Calculated properties

compound, space group, system, theory, remark, result, experiment
Rb3PBr6, Fm-3m, -, vdW-DF-cx, -, ΔHf -1.60 eV atom⁻¹, -
VHf4C5, I4/mmm, -, MACE-MPA-0 (machine-learned potential), -, Voigt–Reuss–Hill shear modulus 182.6 GPa; Hill-averaged Young's modulus 446.0 GPa; elastic stiffness coefficient c11 520.6 GPa; elastic stiffness coefficient c12 153.7 GPa; elastic stiffness coefficient c13 121.1 GPa; elastic stiffness coefficient c33 567.6 GPa, -
V3MnCu2O8, P31c, -, PBE+U, -, lattice parameter a 5.983 angstrom; lattice parameter c 10.04 angstrom, -
ordered Sn0.125Si0.875C, Pm, "under biaxial strain of +1.5% in the (001) plane, other dimensions fixed", PET-OMAD-S (machine-learned potential), -, E_strained − E_unstrained 7.962 meV per atom; mean in-plane stress σ∥ (positive = tensile) 7.490 GPa, -
L10 iron palladium, -, pressurized to 1.5 GPa, r2SCAN meta-GGA, -, volume 13.6 Å^3/atom, -
Mg2TiGeO6, R3, -0.8% uniaxial strain along [0001], rigid-ion Morse (force field), -, E_strained − E_unstrained 0.529 meV per atom; tension-positive uniaxial stress -2.054 GPa, -
BAl5P6, Cm, -, DFT (PBE), -, mass density 2.388 g cm⁻³; average nearest-neighbour interatomic distance 2.251 angstrom; lattice parameter a 14.03 angstrom; lattice parameter b 3.757 angstrom; lattice parameter c 9.091 angstrom; angle between the a and c axes of the conventional cell 105.8 °, -
WTiSe2Te2, P3m1, -, PBE+rVV10L, -, electronic DOS in a window of about ±0.2 eV centered on the Fermi energy 0.413 states/eV per atom, -
NiMn, Amm2, [010] axis strained uniaxially by +3%, r2SCAN meta-GGA, -, largest local magnetic moment (spin contribution) 3.307 μ_B, -
Ca4SbBiO, I4mm, -, DFT (PBEsol), -, calculated lowest direct bandgap 1.142 eV, -
zinc-blende CdTe, F-43m, -, PET-OMat-S (machine-learned potential), without LO-TO splitting, ω_max(Γ) 129 1/cm, highest zone-centre phonon 141 cm⁻¹ (Raman scattering)
Sn2TiS2Se4, P3m1, [11-20] axis strained uniaxially by -2%, HSEsol, "doubtful: the step to a band edge, which was taken from another method's bands, may not hold here", calculated lowest direct bandgap 0.652 eV, -